orthorhombic Al3Rh2Ir (Cmmm, orthorhombic)
functional: GGA-PBEsol
v_L (polycrystal): 6.095 km/s
shear sound speed (polycrystalline): 3.336 km/s
elastic-constant Debye temperature T_D: 468.6 K

MgLu3O (Pm-3m)
functional: MACE-MPA-0 (machine-learned potential)
v_L (polycrystal): 3.866 km/s
shear sound speed (polycrystalline): 2.067 km/s
elastic-constant Debye temperature T_D: 247.2 K

monoclinic ordered Sr0.5Ca0.5LaPt4 (C2/m, monoclinic)
functional: GGA-PBEsol
v_L (polycrystal): 3.384 km/s
shear sound speed (polycrystalline): 1.440 km/s
elastic-constant Debye temperature T_D: 172.4 K

VMo3 (Fm-3m)
functional: PET-OMat-S (machine-learned potential)
v_L (polycrystal): 6.225 km/s
shear sound speed (polycrystalline): 3.153 km/s
elastic-constant Debye temperature T_D: 425.3 K

orthorhombic CuW5 (Cmmm, orthorhombic)
functional: GGA-PBEsol
v_L (polycrystal): 4.694 km/s
shear sound speed (polycrystalline): 2.129 km/s
elastic-constant Debye temperature T_D: 288.3 K

orthorhombic Cu2AuAgCa2Si4 (C222, orthorhombic)
functional: HSE06
v_L (polycrystal): 5.146 km/s
shear sound speed (polycrystalline): 2.857 km/s
elastic-constant Debye temperature T_D: 363.3 K

orthorhombic W2NbCN2 (Amm2, orthorhombic)
functional: GGA-PBEsol
v_L (polycrystal): 7.160 km/s
shear sound speed (polycrystalline): 4.158 km/s
elastic-constant Debye temperature T_D: 630.2 K

monoclinic Ag2Sb (C2/c, monoclinic)
functional: GGA-PBEsol
v_L (polycrystal): 3.330 km/s
shear sound speed (polycrystalline): 1.075 km/s
elastic-constant Debye temperature T_D: 135.0 K

rock-salt potassium bromide (Fm-3m, cubic)
functional: GGA-PBEsol
v_L (polycrystal): 3.066 km/s
shear sound speed (polycrystalline): 1.705 km/s
elastic-constant Debye temperature T_D: 172.4 K
measured: longitudinal speed of sound 3.08 km/s (at 298 K), transverse speed of sound 1.696 km/s (rock salt, single crystal, 300 K, Hill average of single-crystal constants, ultrasonic pulse), Debye temperature 177 K (calorimetric, low-temperature limit)

trigonal CdZn5Te6 (P31m, trigonal)
functional: GGA-PBEsol
v_L (polycrystal): 3.651 km/s
shear sound speed (polycrystalline): 1.929 km/s
elastic-constant Debye temperature T_D: 209.3 K

tetragonal ordered Ta2.5Nb0.5C2 (P4/m, tetragonal)
functional: GGA-PBEsol
v_L (polycrystal): 5.890 km/s
shear sound speed (polycrystalline): 3.275 km/s
elastic-constant Debye temperature T_D: 476.6 K

PdAu7 (Fm-3m)
functional: MACE-MPA-0 (machine-learned potential)
v_L (polycrystal): 3.168 km/s
shear sound speed (polycrystalline): 1.226 km/s
elastic-constant Debye temperature T_D: 158.8 K